Calculations on CuCd [Fd-3m, #227] with DFT (PBE) yield a density of states within about 0.2 eV of the Fermi level of 0.260 states/eV per atom and a mean Fermi velocity of 13.75 10⁵ m/s.
Calculations on Ni2MnIn [Fm-3m] with AM05 yield a density of states within about 0.2 eV of the Fermi level of 0.678 states/eV per atom, a mean Fermi velocity of 4.524 10⁵ m/s, a spin polarisation near the Fermi level of -32.85 % and a largest spin moment on one atom of 3.398 μB. Measurements on it find an ordered moment of 3.7 μB (for Mn, 15 K, XMCD).
With DFT (PBE), we obtain for NbRuCoAl [P4mm] a density of states within about 0.2 eV of the Fermi level of 0.721 states/eV per atom, a mean Fermi velocity of 2.897 10⁵ m/s, a shear modulus (Hill average) of 76.21 GPa, a Young's modulus (Hill average) of 202.8 GPa, an elastic constant C11 of 268.7 GPa and an elastic constant C12 of 173.4 GPa.
With DFT (r2SCAN), we obtain for PdPb2 [I4/mcm, #140] (+3% uniaxial strain along [001]) a density of states within about 0.2 eV of the Fermi level of 0.504 states/eV per atom.
Calculations on SnGe2 [C2/m, #12] with DFT (PBEsol) yield a density of states within about 0.2 eV of the Fermi level of 0.049 states/eV per atom.
With DFT-LDA, we obtain for ZrTaC2 [P4/mmm, #123] a density of states within about 0.2 eV of the Fermi level of 0.281 states/eV per atom and a mean Fermi velocity of 7.413 10⁵ m/s.
Calculations on BaTaNb2O6 [Cm] with RPBE yield a density of states within about 0.2 eV of the Fermi level of 0.310 states/eV per atom.
With MS2, we obtain for YPt2Si2 [I4/mmm, #139] a density of states within about 0.2 eV of the Fermi level of 0.581 states/eV per atom.
With DFT (PBEsol), we obtain for PbSnTe2 [Pmma, #51] (-1% biaxial strain in the (001) plane) (remark: doubtful) a density of states within about 0.2 eV of the Fermi level of 0.123 states/eV per atom.
Calculations on SnSi4C2Ge3 [Cm, #8] (-2% uniaxial strain along [001]) with optB88-vdW yield a density of states within about 0.2 eV of the Fermi level of 0.055 states/eV per atom.
With DFT (PBE), we obtain for PbH4 [Cmcm] a density of states within about 0.2 eV of the Fermi level of 0.147 states/eV per atom.
With DFT (PBE), we obtain for Sr2Pd2In [C2/c, #15] (+1.6% uniaxial strain along [001], other dimensions held) a density of states within about 0.2 eV of the Fermi level of 0.448 states/eV per atom, an energy relative to the unstrained cell of 1.719 meV/atom and a uniaxial stress, positive in tension of 1.273 GPa.
Calculations on ZnSb [P6/mmm, #191] with DFT (PBEsol) (remark: doubtful) yield a density of states within about 0.2 eV of the Fermi level of 0.569 states/eV per atom and a mean Fermi velocity of 10.96 10⁵ m/s.
Calculations on ScNiZn2 [Fm-3m] (on the lattice of TiNiZn2) with DFT (r2SCAN) yield a density of states within about 0.2 eV of the Fermi level of 0.386 states/eV per atom, a mean Fermi velocity of 5.713 10⁵ m/s and a largest spin moment on one atom of 0.000 μB.
With DFT (r2SCAN), we obtain for Pd3AgCu2Sn2 [Pm, #6] (+1.6% biaxial strain in the (001) plane) a density of states within about 0.2 eV of the Fermi level of 0.358 states/eV per atom, an energy relative to the unstrained cell of 3.699 meV/atom and a mean in-plane stress, positive in tension of 2.360 GPa.
Calculations on WSnSe4 [P-6m2] (+2.4% biaxial strain in the (0001) plane, other dimensions held) with DFT-LDA yield a density of states within about 0.2 eV of the Fermi level of 0.300 states/eV per atom and a mean in-plane stress, positive in tension of 3.799 GPa.
Calculations on Ta3WVC5 [Imm2] (+1% biaxial strain in the (001) plane) with DFT (PBEsol) yield a density of states within about 0.2 eV of the Fermi level of 0.459 states/eV per atom, an energy relative to the unstrained cell of 4.337 meV/atom and a mean in-plane stress, positive in tension of 6.520 GPa.
With DFT (PBE), we obtain for Pb2FeBiO6 [P4/mmm] (on the lattice of Pb2FeNbO6) a density of states within about 0.2 eV of the Fermi level of 0.194 states/eV per atom, a spin polarisation near the Fermi level of -0.01 % and a largest spin moment on one atom of 3.098 μB.
With PW91+SOC, we obtain for Pt [Fm-3m] a density of states within about 0.2 eV of the Fermi level of 1.582 states/eV per atom and a mean Fermi velocity of 4.058 10⁵ m/s.
With WC, we obtain for RuCoAl2 [P4/mmm, #123] a density of states within about 0.2 eV of the Fermi level of 0.572 states/eV per atom and a mean Fermi velocity of 4.191 10⁵ m/s.
With DFT (r2SCAN), we obtain for Ag2Cd [I4/mmm, #139] (+0.75% biaxial strain in the (001) plane) a density of states within about 0.2 eV of the Fermi level of 0.274 states/eV per atom.
Calculations on Mo2Pt3Pd [Pmm2] with DFT (PBEsol) yield a density of states within about 0.2 eV of the Fermi level of 0.611 states/eV per atom.
With rev-vdW-DF2, we obtain for GeSi2C3 [P3m1] a density of states within about 0.2 eV of the Fermi level of 0.215 states/eV per atom.
Calculations on rock-salt GeC with GFN1-xTB (tight binding) yield a density of states within about 0.2 eV of the Fermi level of 0.469 states/eV per atom, a mean Fermi velocity of 5.413 10⁵ m/s and an energy relative to the Cm structure of 888.2 meV/atom.